crystal & symmetry & functional & result & measured \\
\hline
PtTaF$_{6}$ (platinum tantalum fluoride) & Fm$\bar{3}$m & MACE-MPA-0 (machine-learned potential) & c$_{11}$ 16.48 GPa; c$_{12}$ 58.54 GPa; c$_{44}$ -0.84 GPa & - \\
Al2 In3 P3 Sb2 & Imm2 & evGW0@r2SCAN & calculated minimum direct band gap 1.236 eV & - \\
rock salt GaSb & - & SG4 & calculated E$_{g}$ 0.0 eV & GaSb (zincblende, F-43m): band gap = 0.81 eV (4 K) \\
HgPbZn$_{2}$Te$_{4}$ (mercury lead zinc telluride) & C2/m & DFT-r2SCAN & electronic density of states near the Fermi level (within about 0.2 eV) 0.304 states/eV per atom & - \\